| Compound | Symmetry | System | Method | Remark | Volume calculated with the PBEsol functional [Å³ per atom] | Formation energy calculated with the PBEsol functional [eV/atom] | lab value |
|---|---|---|---|---|---|---|---|
| Mg5PbBi2 | P-3m1, trigonal | compare: mixture | PBEsol | - | 27.84 | -0.148 | - |
| molybdite (MoO3) | - | compare: structure | PBEsol | - | 13.82 | -1.938 | volume = 12.68 Å³/atom (293 K, diffraction), formation enthalpy = -180 kcal/mol |
| NaTiO(BO3) | P-6c2, hexagonal | compare: mixture | PBEsol | - | 11.51 | -2.606 | - |
| TiTa8Te | P4/nmm | compare: mixture | PBEsol | - | 18.43 | -0.126 | - |
| Tb3ScS6 | R3, rhombohedral | compare: structure | PBEsol | 4f levels left out | 23.75 | -2.037 | - |
| Sr2PdGe2O7 | C2/c, monoclinic | compare: mixture | PBEsol | - | 14.20 | -2.028 | - |
| KNi4Sb2 | R-3m | compare: mixture | PBEsol | - | 18.68 | -0.237 | - |
| TaRhP | Pnma, orthorhombic | compare: mixture | PBEsol | - | 13.87 | -0.894 | - |